DFT results

formula	symmetry	system	measured	functional	result
Ba3CdZr4O12	R3	-	-	DFT-r2SCAN	volume per atom 14.4 A^3/atom
CsAg2PO4	I-42m	-	-	DFT-HSE06	calculated electronic band gap 2.96 eV
MgFeMoO₄	Imma, orthorhombic	-	-	r2SCAN+U	highest magnetic moment on any atom 4.00 μB; saturation magnetization 0.00 T; energy gain of the FM state over the most stable alternative spin configuration -131 meV per magnetic atom
half-Heusler ScPtSb	-	-	-	DFT-PBE	density 9.20 g/cm^3; energy above the convex hull of competing phases -245 meV/atom; cohesive energy 5.28 eV atom⁻¹
elpasolite K₂NaInF₆	-	-	-	PBE0	calculated smallest direct gap 8.43 eV; density 3.42 g/cm^3; energy above the convex hull of competing phases 11 meV/atom
Cs₃CuAg₂P₂	C2/m, monoclinic	-	-	DFT-r2SCAN	volume per atom 30.8 A^3/atom
Ho₂Cu₃AuSi₄	P4̄m2, tetragonal	-	-	DFT-r2SCAN	enthalpy of formation -0.62 eV atom⁻¹
cadmium hydroxide	Pna2₁, orthorhombic	-	Cd(OH)2 (P-3m1): band gap = 4.45 eV (nanostructure, 40 nm, optical absorption)	r2SCAN+D4	calculated electronic band gap 2.25 eV
Cs₂CaYI₆	P6̄m2, hexagonal	-	-	DFT-r2SCAN	volume per atom 45.8 A^3/atom
CoFeF₆	P2₁/c, monoclinic	transition: Néel	-	r2SCAN linear response, Monte Carlo	linear-response Néel temperature T_N 437 K
NiFeO2(OH)	R3m	-	-	r2SCAN+U+rVV10	enthalpy of formation -1.37 eV atom⁻¹
ReRu₂B₅	P6̄m2, hexagonal	-	-	DFT-r2SCAN	net magnetic moment μ 0.00 μB/atom